DFT results

Crystal	Symmetry	Case	Method	Remark	Result	experimental value
Sr2NaLaIr	#123	-	GGA-PBEsol	-	resistivity times mean free path, ρλ (in the basal plane) 28.62 10⁻¹⁶ Ω m²; resistivity times mean free path, ρλ (along c) 29.08 10⁻¹⁶ Ω m²; Poisson's ratio (Hill average) 0.279; longitudinal speed of sound in a polycrystal 3.420 km/s; transverse speed of sound in a polycrystal 1.894 km/s; elastic Debye temperature 185.4 K	-
ordered InAs0.2Sb0.8	#160	-	HSE	-	computed band gap 0.00 eV	-
Sc3HfZr2Ni6	C2/m	-1% biaxial strain in the (001) plane	r²SCAN	-	lowest optical phonon at the zone centre (negative if imaginary) 21.97 cm⁻¹	-
MgAg2Sn	#123	-	HSE	-	volume 19.6 Å³/atom	-
Ba2Sb	I4/mmm	-	LAK	doubtful	density of states within about 0.2 eV of the Fermi level 0.420 states/eV per atom	-
ZnGa2ZrN4	I-4	-	SevenNet-0+D3(BJ) (machine-learned potential)	without LO-TO splitting	highest zone-center phonon frequency 665 cm-1	-
Ba2CuZnO4	#123	-	GGA-PBEsol	-	lowest optical phonon at the zone centre (negative if imaginary) 70.86 cm⁻¹	-
CdSnPSb	#24	-	GGA-PBEsol	-	bulk modulus 51 GPa	-
MgCdSi2As4	I-4	-	DFT-LDA	-	longitudinal speed of sound in a polycrystal 5.003 km/s; transverse speed of sound in a polycrystal 2.662 km/s; elastic Debye temperature 311.9 K	-
Ba3SeTe2	#71	-	rev-vdW-DF2	-	bulk modulus 34 GPa	-
Y3Ru2In	P4/mmm	-2% biaxial strain in the (110) plane	HSE	-	lowest optical phonon at the zone centre (negative if imaginary) 66.53 cm⁻¹	-
zincblende MgTe	-	+2.4% biaxial strain in the (001) plane, other dimensions held	DD-RSH-CAM	-	computed smallest direct gap 3.337 eV	unstrained MgTe (F-43m): band gap = 3.5 eV (quoted in the Experimental column of Table 1)
YCoAl2	#63	+1.5% uniaxial strain along [100]	GGA-PBEsol	-	density of states within about 0.2 eV of the Fermi level 0.762 states/eV per atom; energy relative to the unstrained cell 1.187 meV/atom; uniaxial stress, positive in tension 1.533 GPa	-
VRu2Si	#123	-	GGA-PBEsol	-	elastic Debye temperature 537.9 K	-
NiGaSn	#216	-	SevenNet-l3i5 (machine-learned potential)	-	longitudinal speed of sound in a polycrystal 3.893 km/s; transverse speed of sound in a polycrystal 1.654 km/s; elastic Debye temperature 212.7 K	-
ScPt2Ga	P4/mmm	-	r²SCAN	-	volume 16.3 Å³/atom	-